Simulation summary

compound & symmetry & system & experiment & method & remark & result \\
\hline
Cu2Nb8O21 & C2/m & - & - & HSE & - & computed direct band gap 2.14 eV \\
trigonal Co2Pt5Cu2 & No. 164 & - & - & r²SCAN & the magnetic order is undecided & magnetic moment 0.00 μ_B/atom \\
ScGa6 & P4/nbm & - & - & r²SCAN & - & formation energy from the elements -0.24 eV/atom \\
triclinic CeMgSc4Nb6O24 & No. 2 & - & - & r²SCAN & - & formation energy from the elements -3.27 eV/atom \\
orthorhombic La3NTe & No. 63 & - & - & GGA-PBEsol & - & formation energy from the elements -1.20 eV/atom \\
rhombohedral BaGe2O3 & No. 155 & - & - & r²SCAN & - & volume per atom 20.5 Å^3/atom \\
Ir2PtGe7 & I4/mmm & compare: mixture & - & PBEsol against the same mixture relaxed again & - & E(compound) − E(competing-phase mixture) in PBEsol 0.0 meV per atom \\
triclinic Mg16Ti15WO48 & No. 1 & no spin & - & r²SCAN & - & volume per atom 10.2 Å^3/atom \\
tetragonal Al2GeSe & No. 122 & - & - & HSE06+D3 & - & volume per atom 22.9 Å^3/atom \\
tetragonal La3Ru4Ge4 & No. 139 & - & - & r²SCAN & - & magnetic moment 0.00 μ_B/atom \\
hexagonal U3ScSb5 & No. 193 & - & volume 25.30 Å³/atom (293 K, diffraction) & r2SCAN+rVV10 & - & volume per atom 25.9 Å^3/atom \\
orthorhombic BeGaAl2GeN5 & No. 20 & - & - & a fit to the RPA's screening (on r2SCAN's bands) & - & screening parameter μ 1.42 Å⁻¹ \\
YNi3Zn9 & C2/m & - & - & r²SCAN & - & magnetic moment 0.00 μ_B/atom \\
orthorhombic PaSbO4 & No. 33 & - & - & HSE & - & computed direct band gap 4.39 eV; bandgap calculated with spin–orbit coupling (SOC) 4.32 eV \\
orthorhombic KAl2O2N & No. 38 & - & - & r2SCAN+rVV10 & - & formation energy from the elements -2.31 eV/atom \\
(102)-oriented tetragonal LiHg2InS4 surface & No. 82 & - & - & r²SCAN & - & γ_surf 0.40 J m-2 \\
rhombohedral Rb3SrIO6 & No. 146 & - & - & r²SCAN & - & formation energy from the elements -1.58 eV/atom \\
monoclinic (SF6)(F2) & No. 15 & - & - & r2SCAN+rVV10 & - & formation energy from the elements -1.54 eV/atom \\
monoclinic Li2MgB4C4 & No. 13 & - & - & r2SCAN+rVV10 & - & incompressibility 163 GPa \\
monoclinic BiS2 & No. 12 & - & - & vdW-DF-cx & - & volume per atom 23.3 Å^3/atom \\
(114)-oriented orthorhombic Y2ThNi2 surface & No. 71 & no spin & - & r²SCAN & - & γ_surf 1.17 J m-2 \\
Ni3Pt2 & P-1 & neutral Pt vacancy & - & r²SCAN & - & change in total supercell magnetisation on introducing a vacancy -0.42 μ_B \\
rhombohedral LuPa3N4 & No. 166 & - & - & r²SCAN & - & volume per atom 14.6 Å^3/atom \\
Na4Rh2As4F & P4/mnc & - & - & HSE & - & computed band-gap energy 0.00 eV \\